Task: estimate the PET-OMAD-S (machine-learned potential) result for MgCdCu3Ga (P63mc).
Answer: cell volume per atom 14.4 Å3/atom

Q: What does PET-OMAD-S (machine-learned potential) give for TiC (P63/mmc) (at 8 GPa)?
A: The cell volume per atom is 10.2 Å3/atom.
As measured, TiC (Fm-3m) at ambient pressure has a volume of 10.13 Å³/atom (diffraction).

Task: estimate the DFT-PBEsol result for tetragonal Sr2Rh4NiSn3 intermetallic (No. 115).
Answer: cell volume per atom 20.5 Å3/atom

Q: What does DFT (r2SCAN) give for tetragonal Na4TeO5 (No. 79)?
A: The cell volume per atom is 12.6 Å3/atom.
Experimentally, Na4TeO5 (P-1) has a volume of 11.88 Å³/atom (diffraction).

Q: What does DFT-PBEsol give for tetragonal Nb5Mo3 intermetallic (No. 123) (at 20 GPa)?
A: The cell volume per atom is 15.3 Å3/atom.

Task: estimate the DFT-PBEsol result for trigonal Ni2PtAl3 intermetallic (No. 156) (-0.5% biaxial strain in the (10-10) plane).
Answer: cell volume per atom 13.3 Å3/atom

Task: estimate the DFT (r2SCAN) result for trigonal RbGeBiI6 (No. 149).
Answer: cell volume per atom 47.7 Å3/atom

Q: What does hybrid DFT (HSE06) give for orthorhombic cadmium magnesium sulfide CdMg3S4 (No. 25)?
A: The cell volume per atom is 23.3 Å3/atom.

Task: estimate the DFT-PBEsol result for trigonal La3In2Ga intermetallic (No. 164) (+0.8% biaxial strain in the (11-20) plane).
Answer: cell volume per atom 28.6 Å3/atom

Task: estimate the PET-OMat-S (machine-learned potential) result for tetragonal Mn4Pt5 intermetallic (No. 139).
Answer: cell volume per atom 15.1 Å3/atom

Q: What does DFT (r2SCAN) give for rhombohedral Mn2Fe3Pt3 intermetallic (No. 160) (at 12 GPa)?
A: The cell volume per atom is 13.3 Å3/atom.

Task: estimate the mBEEF result for Cr3Ir (Pm-3n) (+3% biaxial strain in the (001) plane).
Answer: cell volume per atom 12.3 Å3/atom
In the lab, unstrained Cr3Ir (Pm-3n) shows a volume of 12.71 Å³/atom (diffraction).